When Ga6AlSb7 [R3m] (+0.8% uniaxial strain along [0001]) is calculated with DFT (PBE), the mean atomic volume is 30 Å^3/atom.
We ran PBE+D3(BJ) on W2S3Se [Pmm2, orthorhombic] and found that its softest optical mode frequency at q = 0 (negative if unstable) is 28.14 cm⁻¹.
We ran DFT (PBEsol) on SrCdF4 [P4/mmm, tetragonal] and found that its theoretical density is 5.287 g/cm^3, its mean distance to the closest neighbouring atom is 2.388 angstrom, its a is 3.937 angstrom, its lattice parameter c is 5.594 angstrom and its ⟨d⟩ from the Cd site to its 8 NNs is 2.374 angstrom.
We ran revPBE+U on CeB6 [Pm-3m, cubic] and found that its mean atomic volume is 10 Å^3/atom. In experiments on it, the volume is 10.11 Å³/atom (100 K, diffraction).
We ran MACE-MPA-0 (machine-learned potential) on MgCd3Zn2O6 [P3m1] (P3m1 order with 0% unlike pairs) and found that its ΔE relative to the P3m1 ordered structure (25% unlike pairs) is -1.210 meV atom⁻¹.
When Co2RhAl3 [P4/mmm, tetragonal] is calculated with PET-OMat-S (machine-learned potential), the mean atomic volume is 12 Å^3/atom.
We ran DFT (PBE) on hexagonal ZnS (under biaxial strain of +2.4% in the (0001) plane) and found that its mean atomic volume is 21 Å^3/atom. Measurements on unstrained ZnS (P63mc) find a volume of 19.81 Å³/atom (diffraction).
When TaMoGeSi3 [Amm2, orthorhombic] is calculated with BLYP, the mean atomic volume is 15 Å^3/atom.
We ran HSE06@PBE on Na2CaSnO4 [C2/m, monoclinic] (under biaxial strain of +1.6% in the (010) plane) and found that its calculated band gap is 3.6 eV.
We ran DFT (PBEsol) on CuAsS2 [P-4m2, tetragonal] and found that its calculated band gap is 0.0 eV.
We ran DFT-LDA on VMo3Ge4Si4 [Imm2] (+2.4% biaxial strain in the (001) plane, other dimensions held) and found that its calculated band gap is 0.0 eV.
We ran DFT (PBEsol) on NaYOS [Pmm2, orthorhombic] (remark: doubtful) and found that its harmonic mean of the directional hole effective masses is 1.065 m0.